Calculated properties

Compound & Theory & Elastic constant C$_{44}$ [GPa] & Poisson's ratio (Hill) & Isotropic aggregate V$_P$ [km/s] & v$_t$ (polycrystal) [km/s] & Debye temperature from elastic wave velocities [K] & experimental value \\
\hline
Pd & DFT (LDA) & 91.05 & 0.376 & 5.001 & 2.233 & 309.5 & C44 = 71 GPa (single crystal), Poisson's ratio = 0.385 (fcc), longitudinal speed of sound = 4.68 km/s (polycrystal), transverse speed of sound = 1900 m/s (fcc), Debye temperature = 274 K (low-temperature value) \\